Q: What does PBE give for ordered Mg0.5Zn0.5O (space group No. 115) (shear strain of +3% between the [100] and [001] directions)?
A: The average nearest-neighbor distance is 1.987 Å, the smallest first-neighbour distance of magnesium is 1.979 Å and the distance from magnesium to the furthest atom in its first coordination sphere is 1.991 Å.

Task: estimate the WC result for In2ClBr (space group P4/mmm).
Answer: C13 25.11 GPa, C33 43.81 GPa, C44 10.75 GPa, Poisson's ratio (Hill) 0.353, longitudinal wave velocity of the polycrystalline aggregate 2.955 km s⁻¹ and speed of sound (shear waves, polycrystal) 1.409 km s⁻¹

Q: What does PBE give for ordered TiSi0.5Ge0.5 (space group No. 12) (-1.2% biaxial strain parallel to (010))?
A: The atomic volume is 15.3 Å³/atom.

Task: estimate the PBE result for MoRe intermetallic (space group No. 166).
Answer: enthalpy of formation 0.21 eV/atom

Q: What does GFN1-xTB (tight binding) give for zinc-blende aluminum monophosphide (under uniaxial strain of -0.75% in the [001] direction)?
A: The E_strained − E_unstrained is 0.249 meV atom⁻¹ and the uniaxial stress (+ tensile, − compressive) is -0.510 GPa.

Q: What does LDA give for Cu3TaSe2S2 (space group Cmm2) (+2% biaxial strain in the (001) plane, other dimensions held)?
A: The E_strained − E_unstrained is 5.727 meV atom⁻¹ and the average in-plane normal stress (+ tensile, − compressive) is 2.292 GPa.

Q: What does PET-OMAD-S (machine-learned potential) give for TiVGe2Si2 (space group F222) (+0.8% uniaxial strain along [100])?
A: The E_strained − E_unstrained is 0.750 meV atom⁻¹ and the uniaxial stress (+ tensile, − compressive) is 2.083 GPa.

Q: What does PBE give for cobalt monoaluminide (CoAl) (space group No. 221) (in the RuAl lattice)?
A: The density of states within about 0.2 eV of the Fermi energy is 0.577 states/eV per atom, the average band velocity magnitude at EF is 2.671 10⁵ m/s and the largest local magnetic moment (spin contribution) is 0.043 Bohr magnetons.

Q: What does LDA give for LiRh intermetallic (space group No. 187) (-3% biaxial strain parallel to (0001))?
A: The lowest zone-centre optic mode frequency (negative when imaginary) is 178.1 cm^-1.

Task: estimate the r²SCAN result for NbMoS3 (space group P21/m) (+2.25% shear strain between [001] and [010]).
Answer: density of states within about 0.2 eV of the Fermi energy 0.326 states/eV per atom, E_strained − E_unstrained 1.613 meV atom⁻¹ and shear stress 1.314 GPa

Q: What does HSE06@PBE give for beta-Ge3N4 (space group P63/m) (-0.5% biaxial strain in the (0001) plane)?
A: The calculated bandgap is 3.70 eV.

Q: What does r²SCAN give for HfCdMgGeO6 (space group No. 146)?
A: The cell parameter a is 5.232 Å, the lattice constant c is 13.95 Å, the mass density is 7.289 g/cm^3 and the average nearest-neighbor distance is 1.966 Å.

Q: What does LDA give for AlBNP (space group P3m1) (+2% biaxial strain in the (0001) plane)?
A: The lowest zone-centre optic mode frequency (negative when imaginary) is 181.8 cm^-1.

Task: estimate the MACE-MPA-0 (machine-learned potential) result for YSc5N6 (space group Pmmm) (-3% biaxial strain in the (001) plane, other dimensions held).
Answer: E_strained − E_unstrained 33.66 meV atom⁻¹ and average in-plane normal stress (+ tensile, − compressive) -16.07 GPa

Task: estimate the PBE result for vanadium(IV) oxide (VO2) (space group No. 139) ((001)-layered antiferromagnetic order).
Answer: atomic volume 23.5 Å³/atom
Experiment gives VO2 (P21/c) a volume of 9.79 Å³/atom (diffraction).

Q: What does PBEsol+D3(BJ) give for Lu2PBi (space group No. 166)?
A: The density of states within about 0.2 eV of the Fermi energy is 0.328 states/eV per atom and the average band velocity magnitude at EF is 5.571 10⁵ m/s.

Q: What does LDA give for ordered Sn0.75Si0.25O2 (space group No. 65) (at 5 GPa)?
A: The conduction-band effective mass is 0.23 mₑ.

Task: estimate the PBE result for ordered Cs0.5Rb0.5I (space group No. 164).
Answer: conduction-band effective mass 0.35 mₑ

Task: estimate the SevenNet-l3i5 (machine-learned potential) result for RbKZn2F6 (space group Fm-3m).
Answer: atomic volume 14.4 Å³/atom

Task: estimate the r²SCAN result for CdZnSn2O6 (space group R3).
Answer: mh* (harmonic average over directions) 2.595 mₑ

Task: estimate the SevenNet-0 (machine-learned potential) result for CrKAs2S7 (space group No. 5) (+2.4% biaxial strain parallel to (001)).
Answer: E_strained − E_unstrained 4.041 meV atom⁻¹ and average in-plane normal stress (+ tensile, − compressive) 0.975 GPa

Task: estimate the PBE result for a two-dimensional (2D) nanosheet of Pb3GeSSe2Te.
Answer: cell parameter a 4.326 Å, b 8.713 Å, average nearest-neighbor distance 2.748 Å and separation of the outermost nuclei along the surface normal 3.149 Å

Task: estimate the r²SCAN result for Cd2Al3GaS8 (space group C2) (+1.5% biaxial strain in the (010) plane) (remark: doubtful).
Answer: mh* (harmonic average over directions) 1.084 mₑ

Q: What does HSE06@PBE give for rutile GeO2 (space group P42/mnm) (+2% biaxial strain in the (100) plane, other dimensions held)?
A: The calculated minimum direct band gap is 2.356 eV.
As measured, unstrained GeO2 (rutile, P42/mnm) has a band gap of 4.68 eV (10 K, optical absorption).

Task: estimate the PBEsol result for manganese disilicide (MnSi2) (space group No. 140).
Answer: density of states within about 0.2 eV of the Fermi energy 0.601 states/eV per atom

Q: What does EAM (force field) give for CoNi5Al6 (space group P2/m) (-1.6% biaxial strain in the (001) plane)?
A: The atomic volume is 11.2 Å³/atom.

Task: estimate the HSE06@PBE result for the magnesium lead sulfide MgPb2S3 (space group No. 31).
Answer: calculated minimum direct band gap 1.396 eV

Q: What does GFN1-xTB (tight binding) give for ordered MoSe0.25S1.75 (space group No. 8) (+0.75% biaxial strain parallel to (001)) (remark: doubtful: it relaxed to a cell whose proportions differ from the given one's by over 8%)?
A: The calculated minimum direct band gap is 1.082 eV.

Task: estimate the PBEsol result for the strontium zirconium tin oxide Sr2ZrSnO6 (space group No. 87) (+2% equibiaxial strain in (110), other strain components zero) (remark: doubtful).
Answer: mh* (harmonic average over directions) 1.998 mₑ

Task: estimate the PET-OMat-S (machine-learned potential) result for SnSi3 (space group P3m1) (remark: without LO-TO splitting).
Answer: highest Γ-point phonon frequency 444 cm^-1

Q: What does PBE give for FeMn3PtNi3 intermetallic (space group No. 115)?
A: The net magnetization is 1.87 Bohr magnetons per atom.

Task: estimate the PBEsol result for perovskite-type rubidium niobate (space group No. 38).
Answer: GH 51.32 GPa, Hill Young's modulus EH 132.7 GPa, Poisson's ratio (Hill) 0.293, longitudinal wave velocity of the polycrystalline aggregate 5.597 km s⁻¹ and speed of sound (shear waves, polycrystal) 3.029 km s⁻¹